- Ac₂C₂I (P3₁21): GGA-PBEsol volume 25.2 Å³ per atom
- L12 Ni3Sn (Pm-3m): GGA-PBE magnetic moment 0.00 μB per atom
- BiI₂Cl (C2/m): r²SCAN+D4 theoretical band gap 2.22 eV
- Mg₂PtSi (magnesium platinum silicide) (P6₃/mmc): r²SCAN, for the best-conducting or the mean polarisation (remark: above a zero of ε1 at 1.28 eV that is too damped to count) energy of the lowest plasmon for the best-conducting or the mean polarisation 16.41 eV
- BaPb2S3 (I4/mmm): HSE06 theoretical band gap 1.75 eV
- HgAlCl4 (P-1): HSE06 theoretical band gap 3.86 eV
- YSI (Pmmn): HSE06 theoretical least direct gap 3.61 eV
- Ca2Si2I (R-3m): r²SCAN+rVV10, for the best-conducting or the mean polarisation energy of the lowest plasmon for the best-conducting or the mean polarisation 15.16 eV
- Be₂Al₄BC₃ (R-3m): r²SCAN volume 10.5 Å³ per atom
- K₂Cd(SeO₃)₂ (R-3m): r²SCAN theoretical band gap 4.48 eV; vs measured: band gap = 4.77 eV (powder, UV-vis diffuse reflectance)
- Cs₂CaGeBr₆ (P6₃mc): r²SCAN+rVV10 magnetic moment 0.00 μB per atom
- Ba₃I₅Cl (Imm2): r²SCAN+rVV10 volume 44.5 Å³ per atom
- anticotunnite cesium selenide: r²SCAN+rVV10 magnetic moment 0.00 μB per atom
- layered perovskite Li₂SrTa₂O₇ (I4/mmm): r²SCAN volume 11.8 Å³ per atom; vs measured: volume = 11.83 Å³/atom (diffraction)
- NbO2Cl (P21/m): r²SCAN, of the electrons alone, at long wavelengths birefringence 0.299, refractive index 2.226
- RbZr₃C₂O₂ (P6₃/mmc), wavelength: 633, thickness: 10: PBEsol, for the best-conducting or the mean polarisation energy of the lowest plasmon for the best-conducting or the mean polarisation 1.26 eV, photon energy at which transitions between bands give an ε2 of 1 for the best-conducting or the mean polarisation 1.36 eV
- Ca2Sn2S3I2 (P-3m1): rev-vdW-DF2 density 4.28 g/cm³, energy above competing phases 69 meV/atom
- defect chalcopyrite HgGa2Se4 (I-4): evGW0 from r²SCAN least direct gap by evGW0 2.24 eV; vs measured: smallest direct gap = 1.95 eV (thiogallate, 300 K, optical)
- Er2NiGa3 (Cm): PBEsol, at 300 K with vibrations volume at 300 K with vibrations by PBEsol 18.27 Å³ per atom
- YTh2S (R3m): r²SCAN density 8.57 g/cm³, energy above competing phases 177 meV/atom, cohesive energy 5.69 eV/atom, states at Fermi level 0.91 per eV per atom
- K2PdBr4 (P4/mmm): a calculation of effective masses (r²SCAN on HSE06+D3's structure, without spin-orbit coupling) hole mass in the lightest direction 1.67 mₑ, hole mass in the heaviest direction 8.49 mₑ, holes' distance to the next band at their edge 0.13 eV, electrons' least distance to the next band, among the states near their edge 4.52 eV, holes' least distance to the next band, among the states near their edge 0.00 eV, greatest mass of either carrier in any direction in r2SCAN 8.49 mₑ
- NbOBrCl (C2): r²SCAN+rVV10 magnetic moment 0.00 μB per atom
- HgNbO3 (P-1): r²SCAN+D4 volume 15.1 Å³ per atom
- cesium heptafluorotungstate(VI) (Pa-3): r²SCAN formation energy -3.02 eV per atom
- CaAuSb (F-43m), temperature: 300: scattering in proportion to the density of states in r²SCAN with spin-orbit coupling Seebeck coefficient without doping at 300 K, with scattering in proportion to the density of states 60 μV/K
- BaGa2SnSe6 (P1), no spin: r²SCAN theoretical band gap 1.92 eV; vs measured: BaGa2SnSe6 (trigonal, R3): band gap = 1.95 eV
- NbI₂Cl₃ (P2₁): HSE06 theoretical least direct gap 2.47 eV
- YbCd₂P₂ (ytterbium cadmium phosphide) (P-3m1): r²SCAN theoretical band gap 0.00 eV
- titanium(III) oxyfluoride (P4/mmm): r²SCAN+rVV10 least plasma energy over polarisations 1.63 eV, share of sunlight that a flat surface absorbs 29 %, plasmonic quality −ε1/ε2 at 633 nm 5.69, reflectance at 633 nm 62 %, contrast of the reflectance between polarisations at 633 nm 80 points
- CaTl3F (P4/nmm): r²SCAN+rVV10 highest plasma frequency of any direction 5.56 eV, difference between the highest and the lowest plasma frequency 4.72 eV
- Cs2AgGeCl5 (Ima2): r²SCAN hole mass in the heaviest direction 45.87 mₑ, holes' distance to the next band at their edge 0.01 eV, electrons' least distance to the next band, among the states near their edge 0.00 eV, holes' least distance to the next band, among the states near their edge 0.01 eV, distance from the electrons' edge to the other spin's 0.00 eV, distance from the holes' edge to the other spin's 0.00 eV
- LuYCl₃ (lutetium yttrium chloride) (C2/m): r²SCAN+rVV10 (remark: without LO-TO splitting) highest zone-center phonon 272 cm⁻¹